r²SCAN+rVV10 predicts that tetragonal Rb2MoCl4 (space group I4/mmm) has a ΔHf of -1.81 eV/atom.
DFT-r2SCAN predicts that Li2BeTiO4 (space group I-4) has a ΔHf of -2.82 eV/atom.
DFT-r2SCAN predicts that tetragonal Sc2OsPb (space group P4/mmm) has a ΔHf of -0.52 eV/atom.
r²SCAN+rVV10 predicts that monoclinic SiP2 (silicon diphosphide) (space group C2) has a ΔHf of -0.02 eV/atom.
DFT-HSE06 gives Cs2SiF6 (space group P-3m1) a ΔHf of -3.28 eV/atom. Experimentally, Cs2SiF6 (Fm-3m) has a formation enthalpy of -3.226 eV/atom (298 K).
r²SCAN+U predicts that PdCrF6 (space group R-3) has a ΔHf of -2.23 eV/atom.
DFT-r2SCAN gives Dy2O3 (space group P6322) a ΔHf of -3.48 eV/atom. As measured, Dy2O3 (Ia-3) has a formation enthalpy of -1864 kJ/mol (powder, 298.15 K, assessed combustion and solution calorimetry).
r²SCAN+D4 gives SbNH3Cl5 (space group P1) a ΔHf of -0.66 eV/atom.